Simulation summary

Formula; Space group; Case; Method; Computed band gap [eV]; experimental value
Ba4Ga6O12Te; I-43m; -; HSE06; 2.92; -
Na4Ga3Ti3O12I; P-43n; -; DD-r²SCANH with spin-orbit coupling; 6.45; -
anatase-type ZrO2; I41/amd; -; HSE06; 5.55; ZrO2 (phase not stated): band gap 6.0 eV (298 K)
NaY2Mg2AsS4; C2/m; -; r2SCAN; 1.09; -
Mg3Bi2; Ia-3; -; HSE06; 1.02; Mg3Bi2 (amorphous): optical gap 0.26 eV (film, 85 K, as deposited, unannealed, optical absorption)
chalcopyrite CdSiP2; -; -; HSE06; 2.01; band gap 2.2 eV (chalcopyrite, 298 K)
CO2; P4_2/mnm; -; HSE06; 8.41; -
RuAl2; I4/mmm; -; HSE06; 0.45; RuAl2 (Fddd): band gap 0.3 eV (polycrystal, 95% dense, Arrhenius fit of resistivity above 500 K)
YInN2; R-3m; -; HSE06; 2.74; -
ordered Mg0.25Cd0.75Se; P-43m; -; r²SCAN+rVV10; 1.56; -
CdBe5Te6; P31m; -; HSE06; 2.74; -
RbCdInSe3; C2/c; -; HSE06; 2.32; -
Tl2Ca2Pb2Mg3Ge4Se16; I-42d; -; HSE06; 2.38; -
ZrOS; Pnma; -; HSE06; 2.75; -
ThIrSb; Pnma; -; HSE06; 0.00; -
Zr8Tc; P-1; no spin; r2SCAN; 0.00; -
PbCu2MoO6; Pbca; -; r²SCAN+U; 1.75; -
Mg4Al2Te7; P2_1; -; r2SCAN; 2.59; -
SiTe2; I-42d; -; HSE06; 1.75; -
YScSe2; R3m; -; r2SCAN; 0.00; -
SnTe; Pnma; -; HSE06; 0.73; SnTe (Fm-3m): band gap 0.2 eV
zinc-blende MgSe; F-43m; -; DD-r²SCANH with spin-orbit coupling; 4.51; band gap 4.05 eV (zinc blende, 300 K)
CaMg2P2; P-3m1; -; TASK; 2.45; -
CdBe5Se6; P-4m2; -; HSE06; 2.47; -